r²SCAN gives Pd3Ge4 (R-3m) an intraband plasma frequency of 6.31 eV, a r.m.s. Fermi speed of 8.42 ×10⁵ m/s, an electrical resistivity times electron MFP of 11.2 ×10⁻¹⁶ Ω m², a minimum plasma energy ħω_p of 5.23 eV, a ħω_p (max) of 6.78 eV and a resistivity × MFP along the best axis of 9.60 ×10⁻¹⁶ Ω m².
r²SCAN gives V11Pt (No. 71) an intraband plasma frequency of 5.05 eV, a r.m.s. Fermi speed of 3.58 ×10⁵ m/s, an electrical resistivity times electron MFP of 7.40 ×10⁻¹⁶ Ω m², a minimum plasma energy ħω_p of 4.51 eV, a ħω_p (max) of 5.84 eV and a resistivity × MFP along the best axis of 5.93 ×10⁻¹⁶ Ω m².
r²SCAN gives Zr3Co2Ru (No. 65) an intraband plasma frequency of 4.51 eV, a r.m.s. Fermi speed of 5.08 ×10⁵ m/s, an electrical resistivity times electron MFP of 13.0 ×10⁻¹⁶ Ω m², a minimum plasma energy ħω_p of 4.00 eV, a ħω_p (max) of 4.75 eV and a resistivity × MFP along the best axis of 11.7 ×10⁻¹⁶ Ω m².
r²SCAN gives Nb3AsTe3 (No. 176) an intraband plasma frequency of 1.62 eV, a r.m.s. Fermi speed of 2.69 ×10⁵ m/s, an electrical resistivity times electron MFP of 53.1 ×10⁻¹⁶ Ω m², a minimum plasma energy ħω_p of 1.24 eV, a ħω_p (max) of 2.20 eV and a resistivity × MFP along the best axis of 29.8 ×10⁻¹⁶ Ω m².
r²SCAN predicts that BaNi2Al2 (P4/nmm) has an intraband plasma frequency of 4.16 eV, a r.m.s. Fermi speed of 4.84 ×10⁵ m/s, an electrical resistivity times electron MFP of 14.2 ×10⁻¹⁶ Ω m², a minimum plasma energy ħω_p of 2.51 eV, a ħω_p (max) of 4.78 eV and a resistivity × MFP along the best axis of 10.9 ×10⁻¹⁶ Ω m².
r²SCAN predicts that Heusler ScCu2Al has an intraband plasma frequency of 5.24 eV, a r.m.s. Fermi speed of 6.58 ×10⁵ m/s and an electrical resistivity times electron MFP of 12.3 ×10⁻¹⁶ Ω m².
r²SCAN predicts that Ta2Cr4Al3C3 (C2/c) has an intraband plasma frequency of 1.77 eV, a r.m.s. Fermi speed of 2.32 ×10⁵ m/s, an electrical resistivity times electron MFP of 39.7 ×10⁻¹⁶ Ω m², a minimum plasma energy ħω_p of 1.10 eV, a ħω_p (max) of 2.18 eV and a resistivity × MFP along the best axis of 27.7 ×10⁻¹⁶ Ω m².
r²SCAN gives palladium ditelluride (PdTe2) (No. 205) an intraband plasma frequency of 3.14 eV, a r.m.s. Fermi speed of 4.39 ×10⁵ m/s and an electrical resistivity times electron MFP of 24.4 ×10⁻¹⁶ Ω m². Measurements on PdTe2 (P-3m1) find a plasma energy of 4.5 eV (in the basal plane, 10 K, infrared reflectivity).
r²SCAN predicts that SrCuZn6 (No. 123) has an intraband plasma frequency of 6.35 eV, a r.m.s. Fermi speed of 8.23 ×10⁵ m/s, an electrical resistivity times electron MFP of 10.6 ×10⁻¹⁶ Ω m², a minimum plasma energy ħω_p of 5.53 eV, a ħω_p (max) of 6.72 eV and a resistivity × MFP along the best axis of 9.27 ×10⁻¹⁶ Ω m².
r²SCAN gives CoPd7 (No. 225) an intraband plasma frequency of 6.30 eV, a r.m.s. Fermi speed of 4.78 ×10⁵ m/s, an electrical resistivity times electron MFP of 7.45 ×10⁻¹⁶ Ω m² and a degree of transport spin polarisation of 5 %.
r²SCAN gives Ca2LaZn3 (No. 65) an intraband plasma frequency of 3.28 eV, a r.m.s. Fermi speed of 3.86 ×10⁵ m/s, an electrical resistivity times electron MFP of 19.3 ×10⁻¹⁶ Ω m², a minimum plasma energy ħω_p of 2.93 eV, a ħω_p (max) of 3.45 eV and a resistivity × MFP along the best axis of 17.5 ×10⁻¹⁶ Ω m².
r²SCAN predicts that TiVB4 (No. 191) has an intraband plasma frequency of 5.64 eV, a r.m.s. Fermi speed of 5.60 ×10⁵ m/s, an electrical resistivity times electron MFP of 8.88 ×10⁻¹⁶ Ω m², a minimum plasma energy ħω_p of 5.38 eV, a ħω_p (max) of 5.76 eV and a resistivity × MFP along the best axis of 8.37 ×10⁻¹⁶ Ω m².